Formula	Symmetry	System	Theory	Remark	Result	measured
hexagonal BiTaN$_{2}$S	P$\bar{6}$m2	Cd$_{Bi}$, 1 in 6	DFT (r2SCAN)	-	D(E) averaged from about 0.4 eV below to about 0.4 eV above E$_{F}$ 0.179 states/eV per atom	-
hexagonal InAu$_{2}$Bi	P$\bar{6}$m2	-	SCAN	-	D(E) averaged from about 0.4 eV below to about 0.4 eV above E$_{F}$ 0.353 states/eV per atom	-
Fe2P	P4/nmm	-	AM05	-	D(E) averaged from about 0.4 eV below to about 0.4 eV above E$_{F}$ 0.997 states/eV per atom; electron spin polarization in an energy window around E$_{F}$ -52.54 %; largest on-site spin moment 1.758 Bohr magnetons	Fe2P (P-62m): ordered moment = 2.2 μB (for Fe, the largest, at the site with five P neighbours, by neutron diffraction)
hexagonal Ti$_{3}$SeS$_{2}$	P$\bar{6}$m2	-	DFT-PBE	-	D(E) averaged from about 0.4 eV below to about 0.4 eV above E$_{F}$ 0.374 states/eV per atom	-
trigonal TaMoS$_{2}$Se$_{2}$	P3m1	neutral V$_{Mo}$, 24-atom cell	vdW-DF-cx	-	D(E) averaged from about 0.4 eV below to about 0.4 eV above E$_{F}$ 0.654 states/eV per atom	-
shandite-type Ni$_{3}$Tl$_{2}$S$_{2}$	-	-	DFT-PBEsol	-	D(E) averaged from about 0.4 eV below to about 0.4 eV above E$_{F}$ 0.584 states/eV per atom	-
rhombohedral CuInGe$_{2}$O$_{6}$	R3	-	DFT (r2SCAN)	-	D(E) averaged from about 0.4 eV below to about 0.4 eV above E$_{F}$ 0.070 states/eV per atom	-
orthorhombic Fe$_{2}$CoNi	Pmma	-	MS2	-	D(E) averaged from about 0.4 eV below to about 0.4 eV above E$_{F}$ 0.793 states/eV per atom; electron spin polarization in an energy window around E$_{F}$ -47.68 %; largest on-site spin moment 2.719 Bohr magnetons	-
C15 CaPd$_{2}$	-	Hf$_{Ca}$, 25% Hf	r2SCAN+rVV10	-	D(E) averaged from about 0.4 eV below to about 0.4 eV above E$_{F}$ 0.471 states/eV per atom	-
Ti$_{3}$C$_{2}$Ge MAX phase	-	B$_{C}$, 25% B	DFT-PBEsol	doubtful: the average over energy may be far from the value at the Fermi level itself, and can even change the other way	D(E) averaged from about 0.4 eV below to about 0.4 eV above E$_{F}$ 0.378 states/eV per atom	-
wilkmanite (Ni$_{3}$Se$_{4}$)	-	S$_{Se}$ (5-fold site), 12.5% S	DFT (r2SCAN)	-	D(E) averaged from about 0.4 eV below to about 0.4 eV above E$_{F}$ 0.611 states/eV per atom	-
hexagonal Fe$_{7}$Ru	P$\bar{6}$m2	neutral V$_{Fe}$ (site 3 of 3), 24-atom cell	DFT (r2SCAN)	doubtful: the cells may be in different spin or electronic states, so their differences needn't come from the stated change	D(E) averaged from about 0.4 eV below to about 0.4 eV above E$_{F}$ 1.021 states/eV per atom	-
Ti2W2Cu	Cm	neutral W vacancy (site 2 of 2), 25-atom cell	DFT (r2SCAN)	-	D(E) averaged from about 0.4 eV below to about 0.4 eV above E$_{F}$ 0.971 states/eV per atom	-
tetragonal Pt$_{2}$CdZn	P4/mmm	Sn$_{Cd}$, 1 in 8	DFT (LDA)	-	D(E) averaged from about 0.4 eV below to about 0.4 eV above E$_{F}$ 0.221 states/eV per atom	-
Cu3Zn3P4	P-43m	-	revPBE	-	D(E) averaged from about 0.4 eV below to about 0.4 eV above E$_{F}$ 0.410 states/eV per atom	-
Pt2SSe2Te	P3m1	P substituting for S, 1 in 4	r2SCAN+rVV10	-	D(E) averaged from about 0.4 eV below to about 0.4 eV above E$_{F}$ 0.237 states/eV per atom	-